Computed values

PBE gives Si2VW [Pmm2] (+1.2% biaxial strain parallel to (010)) a density of states within about 0.2 eV of the Fermi level of 0.619 states/eV per atom, a mean Fermi velocity of 3.432 10⁵ m/s, an energy relative to the unstrained cell of 1.588 meV/atom and a mean in-plane stress, positive in tension of 1.790 GPa.
PBEsol gives Ga4O10SiSn [Amm2] a density of 5.531 g/cm³, a mean distance to the nearest neighbour of 1.870 Å, a lattice constant a of 9.842 Å, a lattice constant b of 3.637 Å, a lattice constant c of 9.825 Å and a mean distance from the Ga site to its first shell of neighbours of 1.970 Å.
PBEsol predicts that Cd3S4Zn [P-43m] (remark: doubtful) has a mean electronic relative permittivity of 6.363.
RPBE predicts that CoSi [Pmmn] (remark: doubtful: it includes the strain energy of another functional's geometry) has an energy of formation of -0.33 eV per atom. When CoSi (FeSi type, P213) is measured, the formation enthalpy is -24 kcal/mol.
rev-vdW-DF2 gives In8S3Se3Te2 [Cm] a calculated smallest direct gap of 0.213 eV.
SevenNet-l3i5 (machine-learned potential) gives HgK4P2 [R-3m] a lowest optical phonon at the zone centre (negative if imaginary) of 48.67 cm⁻¹.
PBEsol gives O2Zr [P4_2/nmc] (remark: without LO-TO splitting) a top optical phonon of 642 cm⁻¹. In experiments on it, the highest zone-centre phonon is 648 cm⁻¹ (tetragonal, powder, Raman spectroscopy).
LDA gives LiLaSb2O7 [I-4m2] (-4.5% biaxial strain in the (001) plane) (remark: doubtful) an energy relative to the unstrained cell of 27.73 meV/atom.
r²SCAN+rVV10 predicts that Ga3STe2 [I4/mmm] (P = 3 GPa) has a density of states within about 0.2 eV of the Fermi level of 0.381 states/eV per atom.
PBEsol gives Al2SbP [R3m] an elastic constant C33 of 131.8 GPa and an elastic constant C44 of 30.63 GPa.
PBE gives CsCl-type AlFe a density of states within about 0.2 eV of the Fermi level of 1.100 states/eV per atom, a mean Fermi velocity of 3.066 10⁵ m/s, a spin polarisation near the Fermi level of -78.01 % and a largest spin moment on one atom of 0.817 μB. When AlFe (Pm-3m) is measured, the ordered moment is 0 μB (for Fe).
r²SCAN predicts that Ba2HfO6Pb [P4/mmm] has a hole mass (harmonic mean over directions) of 0.636 m_e.
rSCAN predicts that B2 CdY [Pm-3m] has a volume of 26.0 Å³ per atom. Experimentally, it has a volume of 25.72 Å³/atom (diffraction).
r²SCAN+D3(BJ) predicts that SSeSn [P1] (remark: doubtful) has a mean electron mass of 0.33 electron masses.
PET-MAD-S 1.6 (machine-learned potential) gives ZrNb5N6 [R32] (+3% biaxial strain in the (10-10) plane) a volume of 11.4 Å³ per atom.
r²SCAN predicts that O14SnTi3Y4 [R-3m] (strained +1.5% in shear between [1-100] and [11-20]) (remark: doubtful) has a hole mass (harmonic mean over directions) of 1.152 m_e.
PBE+D3(BJ) predicts that a sheet of BiSbSeTe2 (remark: doubtful) has an electron affinity of 4.32 eV.
vdW-DF-C09 predicts that YCo5 [P6/mmm] (-1% biaxial strain in the (0001) plane) has a net moment of 1.08 μB per atom. As measured, unstrained YCo5 (P6/mmm) has a saturation moment per atom of 1.333 μB (4 K, saturation magnetisation).
PET-MAD-S 1.6 (machine-learned potential) gives Li4PbSe2I2 [P4/mmm] (remark: without LO-TO splitting) a top optical phonon of 417 cm⁻¹.
LDA predicts that Cl2MgNa4Te2 [I4/mmm] (-2.25% strain along [110], no Poisson relaxation) has a calculated band gap of 0.49 eV.
PET-OMat-S (machine-learned potential) gives Ag5PdSn2 [Pmm2] a volume of 18.8 Å³ per atom.
LDA predicts that CdTe2Zn [I-42d] has a volume of 29.9 Å³ per atom.
HSE06@PBE predicts that Ga2In2SSe3 [P3m1] (-2% biaxial strain parallel to (0001)) has a calculated smallest direct gap of 1.772 eV.
PET-MAD-S 1.6+D3(BJ) (machine-learned potential) gives Cd2STe [R3m] (+3% strain along [1-100], no Poisson relaxation) an energy relative to the unstrained cell of 5.797 meV/atom and a uniaxial stress, positive in tension of 2.033 GPa.
PBEsol predicts that In2O3 [C2/m] has an energy of formation of -1.52 eV per atom. In the lab, In2O3 (Ia-3) shows a formation enthalpy of -930.9 kJ/mol, or -1.93 eV/atom (298 K).
HSEsol gives O2Sn [C222_1] a calculated band gap of 3.84 eV. In experiments on O2Sn (phase not stated), the band gap is 3.6 eV (bulk, approximate).
PBEsol gives NiSi [Pmmn] (+1.2% biaxial strain parallel to (010)) a lowest optical phonon at the zone centre (negative if imaginary) of 179.5 cm⁻¹.
PBE gives CoNiSb2 [P4mm] a density of 8.663 g/cm³, a mean distance to the nearest neighbour of 2.550 Å, a lattice constant a of 3.651 Å, a lattice constant c of 5.193 Å and a mean distance from the Sb site to its 6 nearest neighbours of 2.633 Å.
PBE predicts that AuPdZn2 [Fm-3m] has a bulk modulus of 130 GPa.
GFN1-xTB (tight binding) gives fcc Pt a volume of 17.3 Å³ per atom. In the lab, it shows a volume of 15.08 Å³/atom (diffraction).
PBEsol gives B2FeNi [P2_1/c] a volume of 7.7 Å³ per atom.
PBEsol predicts that RuNiAl2 [P4/mmm] has a density of states within about 0.2 eV of the Fermi level of 0.347 states/eV per atom, a mean Fermi velocity of 5.329 10⁵ m/s, a shear modulus (Hill average) of 108.8 GPa, a Young's modulus (Hill average) of 274.6 GPa, an elastic constant C11 of 303.7 GPa and an elastic constant C12 of 140.4 GPa.